Simulation summary

1. SnPb3O8 (Pm): DFT-PBEsol volume 13.0 Å³ per atom
2. Ti3AlN (Cmcm): BEEF-vdW volume 14.0 Å³ per atom
3. ordered Cu2ZnSi0.5Ge0.5S4 (Amm2): DFT-r2SCAN volume 18.2 Å³ per atom
4. CGe3 (Pmmn): DFT-r2SCAN volume 17.0 Å³ per atom
5. In3P2As (Cc): MACE-MPA-0 (machine-learned potential) volume 27.6 Å³ per atom
6. CsRbAu2 (Amm2): DFT-r2SCAN volume 38.2 Å³ per atom
7. Ta4MnSi (P4/mcc): DFT-PBEsol volume 15.8 Å³ per atom
8. In3Ga3As2Sb4 (C222): SevenNet-l3i5 (machine-learned potential) volume 24.8 Å³ per atom
9. BeZn2Se3 (P3m1): PET-OMAD-S+D3(BJ) (machine-learned potential) volume 19.9 Å³ per atom
10. Ti5ReMo2 (Pmm2): PET-OMAD-S (machine-learned potential) volume 15.7 Å³ per atom
11. ZrNbNi2Ge4 (P4mm): PET-OMat-S (machine-learned potential) volume 15.7 Å³ per atom
12. BeIn2GeN4 (I-42m): DFT-PBEsol volume 12.2 Å³ per atom
13. CuIn3 (P2_1/m): DFT-r2SCAN volume 21.6 Å³ per atom
14. gamma''-FeN: DFT (LDA) volume 9.0 Å³ per atom [observed: volume = 9.99 Å³/atom (diffraction)]
15. Bi8O8Te3S (P4/mmm): DFT-PBEsol volume 19.3 Å³ per atom
16. ordered HfZrMo0.75W0.25Ir (P-43m): r²SCAN-L volume 17.9 Å³ per atom
17. γ-TaNO: DFT-r2SCAN volume 13.5 Å³ per atom [observed: volume = 13.51 Å³/atom (diffraction)]
18. ZrNb4VIr2 (P-4m2): PET-MAD-S 1.6 (machine-learned potential) volume 17.0 Å³ per atom
19. Sr2TaO4 (I4/mmm): DFT-PBEsol volume 14.3 Å³ per atom
20. ordered MoS0.5TeSe0.5 (Pm): rev-vdW-DF2 volume 22.7 Å³ per atom
21. SrMg2Zn2 (I4/mmm): PET-MAD-S 1.6 (machine-learned potential) volume 23.9 Å³ per atom
22. ordered Ta1.5Nb0.5NiSi2 (Cm): BEEF-vdW volume 14.2 Å³ per atom
23. Ga3PAs2 (C2/m): DFT (LDA) volume 17.6 Å³ per atom
24. La3YRu4Pb4Si4 (Cm): DFT-r2SCAN volume 22.1 Å³ per atom